Simulation summary

DFT (PBE) predicts that Cr1 Cu1 S2 [R3m] has a largest on-site spin moment of 2.875 μ_B. Experiment gives it an ordered moment of 2.37 μB (for Cr, by neutron diffraction). GLLB-SC gives SiGe3O8 [C2] a calculated minimum vertical band gap of 6.580 eV. DFT (PBEsol) gives Cu [Fm-3m] a mean density of states in a window of roughly ±0.2 eV centred on E$_{F}$ of 0.297 states/eV per atom, an average v$_{F}$ of 10.95 10⁵ m/s, a Hill shear modulus of 59.35 GPa, a polycrystalline Young's modulus (Hill) of 159.4 GPa, a single-crystal elastic constant C11 of 208.8 GPa and a single-crystal elastic constant C44 of 93.23 GPa. Experimentally, it has a shear modulus of 46 GPa (fcc), a Young's modulus of 130 GPa (fcc), a C11 of 168.4 GPa (fcc) and a C44 of 75.1 GPa (A1, single crystal, 298 K, adiabatic). DFT (PBE) predicts that Al1 Ga2 In3 N6 [P31m] has a unit-cell edge length a of 5.850 Å, a unit cell dimension c of 5.540 Å, a density of 6.017 g/cm3 and a mean NN distance of 1.986 Å. MACE-MPA-0 (machine-learned potential) predicts that Al8 Ca1 Co2 Zn1 [Cmmm] has an average volume per atom of 17.4 Å³ per atom. MS2 gives Al2 In1 P3 [Pmm2] (-3.6% biaxial strain parallel to (010)) a strain-induced change in total energy of 30.74 meV/atom and an avg. in-plane stress (+ = tension) of -6.257 GPa. DFT (r2SCAN) predicts that Al2 Cu1 Rh1 [P4/mmm] has a mean density of states in a window of roughly ±0.2 eV centred on E$_{F}$ of 0.281 states/eV per atom and an average v$_{F}$ of 7.393 10⁵ m/s. rev-vdW-DF2 predicts that SnGeSe2 [Pmc21] (+1% biaxial strain in the (001) plane, other dimensions held) has a hole effective mass (harmonic mean over directions) of 0.398 m₀, a strain-induced change in total energy of 1.230 meV/atom and an avg. in-plane stress (+ = tension) of 0.829 GPa. DFT (PBE) predicts that Ba2 Ga1 O6 V1 [Pmm2] has a unit-cell edge length a of 3.912 Å, a cell parameter along the b axis of 8.047 Å, a unit cell dimension c of 4.172 Å, a density of 6.213 g/cm3 and a mean NN distance of 2.044 Å. DFT (PBEsol) predicts that Hf1 O4 Sn1 [P2$_{1}$/c] (using the HfVO$_{4}$ cell parameters) has a mean NN distance of 2.005 Å and a ⟨d$_{NN}$⟩ (Sn site, 6-fold coordination) of 2.010 Å. DFT (PBEsol) predicts that Sr2HfSnO6 [P4/mmm] (at 7.5 GPa) (remark: doubtful) has a hole effective mass (harmonic mean over directions) of 1.218 m₀. DFT (PBEsol) predicts that wurtzite GaN [P6$_{3}$mc] has a calculated minimum vertical band gap of 2.053 eV. When GaN (P63mc) is measured, the band gap is 3.4 eV (hexagonal). DFT (r2SCAN) predicts that Ba1 O6 Sr1 Ti2 [I4mm] ((001) biaxial strain, ε$_{∥}$ = +2.4%, ε$_{⊥}$ = 0) has an avg. in-plane stress (+ = tension) of 8.955 GPa. DFT (PBEsol) predicts that C1 Cr2 N1 [P-6m2] (-1.2% biaxial strain parallel to (10-10)) has a unit cell dimension c of 10.19 Å, a density of 6.918 g/cm3, a mean NN distance of 1.988 Å, a minimum distance from Cr to its nearest neighbors of 1.973 Å, a first-shell Cr bond distance (max.) of 2.008 Å and a lattice strain perpendicular to the (10-10) planes of 0.670 %. SevenNet-l3i5 (machine-learned potential) gives Au1 Ni1 Sn8 [C222] (+1.2% biaxial strain parallel to (100)) an average volume per atom of 25.0 Å³ per atom. DFT (r2SCAN) predicts that F1 H2 La1 [P6/mmm] (uniaxial strain ∥ [11-20]: -3%) has a minimum optical phonon frequency ω$_{min}$ at the Γ point (imaginary modes negative) of 53.68 cm-1 and an orientationally averaged electronic relative permittivity ε$_{r}$,∞ of 3.579. GW (G₀W₀@PBE) predicts that C [Fd-3m] (+1% biaxial strain in the (001) plane) has a calculated minimum vertical band gap of 7.103 eV. In the lab, unstrained C (diamond, Fd-3m) shows a smallest direct gap of 7.3 eV. DFT (PBEsol) gives Ni1 Pd2 Pt1 Si4 [Pm] (-1.5% biaxial strain parallel to (001)) a first-shell Ni bond distance (max.) of 2.433 Å and a lattice strain perpendicular to the (001) planes of 1.524 %. DFT (PBEsol) predicts that Al5Sb4Bi [R3m] has a hole effective mass (harmonic mean over directions) of 0.135 m₀. DFT (PBE) gives BaFeSnTe4 [I-4] a largest on-site spin moment of 3.119 μ_B. DFT (r2SCAN) gives Hg2MgZn3Se6 [Cc] (remark: doubtful: it includes the strain energy of another functional's geometry) an energy difference ΔE with respect to the P1 arrangement having 50% dissimilar-atom pairs of -0.920 meV/atom. PW91 gives La1 Lu1 O3 [P2$_{1}$/m] (remark: doubtful: it includes the strain energy of another functional's geometry) a formation energy of -3.53 eV/atom. DFT (PBE) gives Nb1 O4 V1 [Pmma] (uniaxial strain ∥ [010]: -1.5%) a first-shell V bond distance (max.) of 2.035 Å and an average transverse strain of 0.558 %. GFN1-xTB (tight binding) gives WMoS2Se2 [P3m1] (-3% biaxial strain in the (0001) plane) (remark: doubtful: it relaxed to a cell whose proportions differ from the given one's by over 8%) a calculated minimum vertical band gap of 1.655 eV. In experiments on WMoS2Se2 (alloy, P63/mmc), the optical gap is 1.74 eV (nanostructure, UV-Vis absorbance). WC gives Al8 Co1 Ni1 Rh2 Ru4 [Cmmm] (remark: doubtful: it includes the strain energy of another functional's geometry) a formation energy of -0.76 eV/atom. MS2 gives delta-NbN an average v$_{F}$ of 9.118 10⁵ m/s. rev-vdW-DF2 predicts that Ga1 P1 [P-6m2] has an average volume per atom of 23.3 Å³ per atom. Experimentally, Ga1 P1 (F-43m) has a volume of 20.24 Å³/atom (diffraction). SevenNet-0+D3(BJ) (machine-learned potential) predicts that Lu1 O3 Sc1 [R-3c] has a single-crystal elastic constant C44 of 49.38 GPa. DFT (PBEsol) predicts that Cd1 O1 Te5 Zn5 [P3m1] has an average volume per atom of 26.1 Å³ per atom. DFT (PBEsol) predicts that Al3 N7 Sc3 Y1 [R3m] ((0001) biaxial strain, ε$_{∥}$ = +3.6%, ε$_{⊥}$ = 0) has a strain-induced change in total energy of 41.92 meV/atom and an avg. in-plane stress (+ = tension) of 16.88 GPa. DFT (PBE) predicts that B1 Cr3 Hf3 [Fd-3m] has a unit-cell edge length a of 12.08 Å. DFT (PBEsol) gives Br1 Cl1 Rb2 [P4/mmm] (+1.5% biaxial strain parallel to (001)) an orientationally averaged electronic relative permittivity ε$_{r}$,∞ of 2.717, a mean long-wavelength refractive index of 1.648 and an optical anisotropy Δn (n$_{e}$ − n$_{o}$) of -0.006.